DFT results

Ge2 S1 Se1 (P21/m) was studied in rev-vdW-DF2, where its net spin moment equals 0.00 Bohr magnetons per atom. YbPt (Pm-3m) was studied in r2SCAN+rVV10, where its volumetric mass density equals 15.30 g/cc, its energy relative to competing phases equals 17 meV atom⁻¹, its cohesive energy (E_coh) equals 5.35 eV/atom and its D(E_F) equals 2.20 per eV per atom. Interstitial H (H_i) in Cr1 Ge3 La1 (P63/mmc) was studied in r²SCAN, where its single-atom hydrogen binding energy in the host equals -0.89 eV, its volume occupied by a single inserted H atom equals 4.3 Å3 and its change in total magnetic moment of the cell on adding one H atom equals 0.34 μB. Ni1 P1 Ru1 (P-62m) was studied in r²SCAN (remark: the magnetic order is undecided), where its maximum local magnetic moment equals 0.33 μB, its magnetization equals 0.00 T, its magnitude of the spin polarisation P at the Fermi energy equals 0.0 % and its magnetic energy difference ΔE = E_other − E_FM (lowest-energy other order) equals -1.7 meV per magnetic atom. Within r²SCAN, Al1 Li1 O2 (P-3m1) is found to have a formation energy of -2.96 eV/atom. Experiment gives Al1 Li1 O2 (P41212) a formation enthalpy of -1190 kJ/mol (298 K, Kubaschewski's thermochemical tables). GaAs, doped with 10^17.85 cm⁻³ Ge, grown at 1000 °C with anion share 0 and 10^−3.5 bar of hydrogen, annealed at 350 °C was studied in r2SCAN (remark: in holes, at the solubility limit), where its log10 doping limit (cm⁻³) equals 20.43. The (0001) surface of Cu2Sn (P63/mmc) (another cut) was studied in r2SCAN+rVV10 (remark: perhaps lowered by a distortion), where its γ_surf equals 0.35 J m-2. Ga1 Gd2 Ni4 P3 (P4mm) was studied in r²SCAN, where its formation energy equals -0.97 eV/atom.